Calculated properties

Calculations on MnSb2O4 (space group #135) with r2SCAN+U yield an average volume per atom of 16.5 Å^3/atom.

With r2SCAN, we obtain for Sc2PbP (space group #166) an average volume per atom of 22.3 Å^3/atom.

Calculations on MgBeSn2P4 (space group I-4) with r2SCAN yield an average volume per atom of 22.3 Å^3/atom.

Calculations on Ti6ON2 (space group #58) with r2SCAN yield an average volume per atom of 12.2 Å^3/atom.

With r2SCAN, we obtain for Y2Rh (space group #62) (ISPIN = 1) an average volume per atom of 24.6 Å^3/atom.

Calculations on CaCe(AsO4)2 (space group #119) with r2SCAN+rVV10 yield an average volume per atom of 13.4 Å^3/atom.

With r2SCAN+rVV10, we obtain for CdAl4As4Se (space group Cm) an average volume per atom of 23.6 Å^3/atom.

With r2SCAN+rVV10, we obtain for Gd3ScO6 (space group #36) an average volume per atom of 13.9 Å^3/atom.

Calculations on CaAl2S4 (space group #70) with r2SCANh yield an average volume per atom of 21.9 Å^3/atom.

With r2SCAN, we obtain for Y3CuO (space group #62) an average volume per atom of 20.4 Å^3/atom.

Calculations on BaAgSeF (space group P4/nmm) with r2SCAN yield an average volume per atom of 22.5 Å^3/atom.

Calculations on CaTiAs2 (space group #166) with r2SCAN yield an average volume per atom of 21.2 Å^3/atom.

Calculations on Li2PtIn (space group #216) with PBEsol yield an average volume per atom of 15.6 Å^3/atom.

Calculations on ordered Zr0.25Ti0.75N (space group #221) with r2SCAN yield an average volume per atom of 10.2 Å^3/atom.

With r2SCAN, we obtain for SrMg5O6 (space group #12) an average volume per atom of 10.7 Å^3/atom.

Calculations on Ba6HfO8 (space group #225) with r2SCAN yield an average volume per atom of 20.8 Å^3/atom.

In experiments on NaS2 (I-42d), the volume is 22.62 Å³/atom (diffraction). Calculations on NaS2 (space group #122) with r2SCAN yield an average volume per atom of 22.6 Å^3/atom.

In experiments on TlS (I4/mcm), the volume is 25.76 Å³/atom (diffraction). With r2SCAN+rVV10, we obtain for TlSe-type TlS an average volume per atom of 25.8 Å^3/atom.

Calculations on Pb4As3 (space group R-3m) with optB86b-vdW yield an average volume per atom of 28.5 Å^3/atom.

With r2SCAN+rVV10, we obtain for K2Ti4O9 (space group C2/m) an average volume per atom of 13.1 Å^3/atom.

Experimentally, ZnMoTeO6 (P21212) has a volume of 13.16 Å³/atom (293 K, diffraction). Calculations on ZnMoTeO6 (space group P21212) with r2SCAN+rVV10 yield an average volume per atom of 12.9 Å^3/atom.

With r2SCAN+rVV10, we obtain for ordered NaAlTe1.5S0.5 (space group #1) an average volume per atom of 29.0 Å^3/atom.

Calculations on CuCdAlS3 (space group #8) with r2SCAN yield an average volume per atom of 20.5 Å^3/atom.

With r2SCAN, we obtain for NbCu (space group #63) an average volume per atom of 14.8 Å^3/atom.